Simulation summary

Q: What does CHGNet 0.3.0 (machine-learned potential) give for cubic Ti [Fm-3m]?
A: The longitudinal acoustic velocity (polycrystalline average) is 4.484 km s⁻¹, the S-wave velocity of the polycrystalline material is 1.153 km s⁻¹ and the ΘD (elastic) is 151.1 K.
Measurements on Ti (P63/mmc) find a transverse speed of sound of 3.125 km/s (polycrystal, 295 K). Measurements on Ti (phase not stated) find a longitudinal speed of sound of 6070 m/s (polycrystal, 293 K, isotropic, unbounded solid). Measurements on Ti (α, A3, P63/mmc) find a Debye temperature of 415 K.

Task: estimate the PBE result for a sheet of ordered Sn0.75Ge0.25S2 (uniaxial Δa/a0 = +1%, with a the shortest lattice vector).
Answer: CBM effective mass 0.41 m_0

Task: estimate the AM05 result for tetragonal MnCoNi6 [P4/mmm] (under biaxial strain of +0.8% in the (001) plane).
Answer: electronic DOS g(EF) 1.185 states/eV per atom, spin polarization around the Fermi energy -62.77 % and largest local magnetic moment (spin contribution) 3.085 μ_B

Q: What does PBEsol give for tetragonal Ba2TaSnO6 [P4/mmm]?
A: The unit-cell parameter a is 4.103 Å, the unit-cell parameter c is 16.52 Å, the mass per unit volume is 8.006 g cm⁻³ and the ⟨dNN⟩ is 2.208 Å.

Q: What does PBEsol give for orthorhombic Pt2AgZn [Pmmm] (under biaxial strain of -2% in the (100) plane)?
A: The minimum optical phonon frequency ω_min at the Γ point (imaginary modes negative) is 82.60 1/cm.

Q: What does PBEsol give for Sn3Si5C4 [P3m1]?
A: The unit-cell parameter a is 3.307 Å, the unit-cell parameter c is 20.27 Å, the mass per unit volume is 4.712 g cm⁻³ and the ⟨dNN⟩ is 2.054 Å.

Q: What does PBEsol give for tetragonal MgLuIn3Zn3 [P-4m2]?
A: The density of states within about 0.2 eV of the Fermi energy is 0.382 states/eV per atom.

Task: estimate the PBEsol result for TlSbO3 [R-3].
Answer: CBM effective mass 0.67 m_0

Task: estimate the PBEsol result for a sheet of WTe2 (-3% uniaxial strain along a shortest lattice vector).
Answer: electron affinity 3.53 eV

Task: estimate the LDA result for monoclinic ZrSi2N4 [Pm] (same cell size and shape as GeSi2N4).
Answer: calculated min. direct gap 1.427 eV

Q: What does PBEsol give for orthorhombic ordered Zr0.5Ti0.5O2 [Pmma] (remark: without LO-TO splitting)?
A: The highest-frequency Γ mode without LO–TO splitting is 673 1/cm.
When Zr0.5Ti0.5O2 (zirconium titanate, Zr/Ti disordered, Pbcn) is measured, the highest zone-centre phonon is 790 cm⁻¹ (powder, Raman spectroscopy).

Task: estimate the revTPSS result for monoclinic WMoGe2Si2 [Cm] (ε_biax = -3% in the (010) plane, all other strains zero).
Answer: density of states within about 0.4 eV of the Fermi energy 0.157 states/eV per atom